{"compound": "GdCuPb", "space_group": "P63/mmc, #194", "method": "DFT-PBE", "lattice parameter along the a axis [Å]": 4.643, "cell parameter along the c axis [Å]": 7.569, "density [g/cc]": 10.06, "nearest-neighbor distance averaged over all atoms [Å]": 2.881}
{"compound": "Y4ZnP4O", "space_group": "P-43m, #215", "method": "DFT-PBEsol", "lattice parameter along the a axis [Å]": 5.845, "density [g/cc]": 4.664, "nearest-neighbor distance averaged over all atoms [Å]": 2.268}
{"compound": "CaMg2As2", "space_group": "P-3m1, #164", "system": "(0001) in-plane biaxial strain of -0.8%", "method": "DFT-PBEsol", "lattice parameter along the a axis [Å]": 4.303, "cell parameter along the c axis [Å]": 7.076, "density [g/cc]": 3.491, "nearest-neighbor distance averaged over all atoms [Å]": 2.707, "min. As–1NN distance [Å]": 2.624, "largest As–ligand distance in the first coordination shell [Å]": 3.037, "experiment": "unstrained CaMg2As2 (Al2CaSi2 type, P-3m1): density = 3.4 g/cm³ (X-ray density); unstrained CaMg2As2 (CaAl2Si2 type, trigonal, P-3m1): a = 4.34, c = 7.13 Å (literature diffraction)"}
{"compound": "Ga5Al3As4Sb4", "space_group": "Cm", "method": "DFT (LDA)", "lattice parameter along the a axis [Å]": 28.10, "b [Å]": 4.126, "cell parameter along the c axis [Å]": 7.147, "density [g/cc]": 5.040, "nearest-neighbor distance averaged over all atoms [Å]": 2.495, "conventional-cell β [°]": 104.7}
{"compound": "WMo3", "space_group": "P2/m, #10", "system": "(001) in-plane biaxial strain of -0.75%", "method": "DFT-PBEsol", "lattice parameter along the a axis [Å]": 2.700, "b [Å]": 4.400, "cell parameter along the c axis [Å]": 5.233, "density [g/cc]": 12.79, "nearest-neighbor distance averaged over all atoms [Å]": 2.700, "min. Mo–1NN distance [Å]": 2.700}
{"compound": "SiGe3O8", "space_group": "P3m1", "method": "DFT-PBE", "lattice parameter along the a axis [Å]": 5.594, "cell parameter along the c axis [Å]": 9.163, "density [g/cc]": 2.500, "nearest-neighbor distance averaged over all atoms [Å]": 1.693}
{"compound": "Co2Ti2O7", "space_group": "Fdd2, #43", "method": "PBE+U", "lattice parameter along the a axis [Å]": 8.356, "b [Å]": 19.89, "cell parameter along the c axis [Å]": 6.935}
{"compound": "AuAgCd2", "space_group": "Pmm2, #25", "method": "DFT-PBEsol", "lattice parameter along the a axis [Å]": 3.135, "b [Å]": 4.751, "cell parameter along the c axis [Å]": 4.875, "density [g/cc]": 12.11, "nearest-neighbor distance averaged over all atoms [Å]": 2.874}
{"compound": "CdZnS2", "space_group": "P3m1, #156", "system": "ordered, space group P3m1, 50% unlike pairs", "method": "DFT-PBEsol", "lattice parameter along the a axis [Å]": 3.937, "cell parameter along the c axis [Å]": 13.06, "density [g/cc]": 4.582, "nearest-neighbor distance averaged over all atoms [Å]": 2.373}
{"compound": "La2FeAlO6", "space_group": "P4/mmm, #123", "method": "DFT-PBE", "lattice parameter along the a axis [Å]": 3.818, "cell parameter along the c axis [Å]": 7.712, "density [g/cc]": 6.746, "nearest-neighbor distance averaged over all atoms [Å]": 2.063, "min. Al–1NN distance [Å]": 1.895, "largest Al–ligand distance in the first coordination shell [Å]": 1.909}
{"compound": "Hf2TiSnS8", "system": "isolated sheet, uniaxially strained in-plane by +1.5%, normal to a shortest lattice vector", "method": "DFT-PBEsol", "lattice parameter along the a axis [Å]": 3.542, "b [Å]": 12.57, "nearest-neighbor distance averaged over all atoms [Å]": 2.481, "thickness t measured between outermost atomic centres [Å]": 3.078, "min. S–1NN distance [Å]": 2.381, "largest S–ligand distance in the first coordination shell [Å]": 2.642}
{"compound": "HfReS2Se2", "space_group": "P-6m2, #187", "system": "(0001) in-plane biaxial strain of +1.2%", "method": "PBE+D3(BJ)", "lattice parameter along the a axis [Å]": 3.467, "cell parameter along the c axis [Å]": 12.11, "density [g/cc]": 7.727, "nearest-neighbor distance averaged over all atoms [Å]": 2.542, "min. Se–1NN distance [Å]": 2.645, "largest Se–ligand distance in the first coordination shell [Å]": 2.645}
{"compound": "tetragonal WSi2", "space_group": "I4/mmm, #139", "method": "DFT-PBE", "lattice parameter along the a axis [Å]": 3.229, "cell parameter along the c axis [Å]": 7.869, "density [g/cc]": 9.714, "nearest-neighbor distance averaged over all atoms [Å]": 2.613, "min. Si–1NN distance [Å]": 2.606, "largest Si–ligand distance in the first coordination shell [Å]": 2.642, "experiment": "a = 3.213, c = 7.83 Å (alpha, tetragonal MoSi2-type, 100 K, single crystal X-ray diffraction), density = 9870 kg/m³ (C11b)"}
{"compound": "AlB2N3", "space_group": "Fmm2, #42", "system": "under 1 GPa", "method": "r2SCAN+rVV10", "lattice parameter along the a axis [Å]": 6.208, "b [Å]": 8.122, "cell parameter along the c axis [Å]": 4.662, "density [g/cc]": 2.561, "nearest-neighbor distance averaged over all atoms [Å]": 1.510, "min. Al–1NN distance [Å]": 1.780}
{"compound": "antifluorite Mg2Sn", "space_group": "Fm-3m, #225", "system": "under 3 GPa", "method": "DFT-r2SCAN", "lattice parameter along the a axis [Å]": 6.623, "density [g/cc]": 3.825, "nearest-neighbor distance averaged over all atoms [Å]": 2.868, "min. Mg–1NN distance [Å]": 2.868, "largest Mg–ligand distance in the first coordination shell [Å]": 2.868, "(V − V_0)/V_0 [%]": -5.542, "experiment": "Mg2Sn (Fm-3m) at ambient pressure: density = 3.53 g/cm³ (298 K); Mg2Sn (antifluorite, Fm-3m) at ambient pressure: a = 6.765 Å (298 K)"}
{"compound": "NaBH8O7", "space_group": "P-1, #2", "method": "PBE+D3(BJ)", "lattice parameter along the a axis [Å]": 6.614, "b [Å]": 6.981, "cell parameter along the c axis [Å]": 7.239, "density [g/cc]": 1.800, "nearest-neighbor distance averaged over all atoms [Å]": 1.153, "experiment": "a = 6.837 Å (single crystal, single-crystal X-ray diffraction, on the paper's own axes), density = 1.7 g/cm³"}
{"compound": "In2PSb", "space_group": "P3m1, #156", "system": "(0001) in-plane biaxial strain of -1%", "method": "DFT (LDA)", "lattice parameter along the a axis [Å]": 4.287, "cell parameter along the c axis [Å]": 7.202, "density [g/cc]": 5.541, "nearest-neighbor distance averaged over all atoms [Å]": 2.591, "min. Sb–1NN distance [Å]": 2.718, "largest Sb–ligand distance in the first coordination shell [Å]": 2.793}
{"compound": "AlTaO4", "space_group": "P-4m2, #115", "system": "under 12 GPa", "method": "DFT-PBE", "lattice parameter along the a axis [Å]": 3.369, "cell parameter along the c axis [Å]": 5.040, "density [g/cc]": 7.894, "nearest-neighbor distance averaged over all atoms [Å]": 1.907, "min. O–1NN distance [Å]": 1.903, "largest O–ligand distance in the first coordination shell [Å]": 1.910, "experiment": "AlTaO4 (alumotantite, Pbcn) at ambient pressure: density = 7.47 g/cm³"}
{"compound": "HfNiGe2", "space_group": "Pmn21, #31", "system": "under uniaxial strain of +1.2% in the [001] direction", "method": "DFT-PBEsol", "lattice parameter along the a axis [Å]": 3.871, "b [Å]": 5.949, "cell parameter along the c axis [Å]": 5.466, "density [g/cc]": 10.09, "nearest-neighbor distance averaged over all atoms [Å]": 2.468, "min. Hf–1NN distance [Å]": 2.701}
{"compound": "Al4AsSb3", "space_group": "R3m, #160", "system": "(0001) in-plane biaxial strain of +3%", "method": "DFT-PBEsol", "lattice parameter along the a axis [Å]": 4.399, "cell parameter along the c axis [Å]": 41.18, "density [g/cc]": 3.957, "nearest-neighbor distance averaged over all atoms [Å]": 2.611, "min. Al–1NN distance [Å]": 2.469, "largest Al–ligand distance in the first coordination shell [Å]": 2.685}
{"compound": "HfZr2Ti3N6", "space_group": "C2/m, #12", "system": "(001) in-plane biaxial strain of -1.5%", "method": "DFT-r2SCAN", "lattice parameter along the a axis [Å]": 9.747, "b [Å]": 4.365, "cell parameter along the c axis [Å]": 6.313, "density [g/cc]": 7.661, "nearest-neighbor distance averaged over all atoms [Å]": 2.178, "min. N–1NN distance [Å]": 2.165}
{"compound": "CoPtNi2Si4", "space_group": "P21/m, #11", "system": "(001) in-plane biaxial strain of +0.8%", "method": "DFT-PBE", "lattice parameter along the a axis [Å]": 5.283, "b [Å]": 3.408, "cell parameter along the c axis [Å]": 11.58, "density [g/cc]": 7.707, "nearest-neighbor distance averaged over all atoms [Å]": 2.320, "min. Co–1NN distance [Å]": 2.305}
{"compound": "MoSeTe", "space_group": "R3m, #160", "system": "(0001) in-plane biaxial strain of +1.2%", "method": "PBE+D3(BJ)", "lattice parameter along the a axis [Å]": 3.429, "cell parameter along the c axis [Å]": 19.43, "density [g/cc]": 7.616, "nearest-neighbor distance averaged over all atoms [Å]": 2.601, "min. Mo–1NN distance [Å]": 2.545, "largest Mo–ligand distance in the first coordination shell [Å]": 2.713}
{"compound": "Cr5Fe3O14", "space_group": "P31m, #157", "method": "PBE+U", "lattice parameter along the a axis [Å]": 8.571, "cell parameter along the c axis [Å]": 5.369}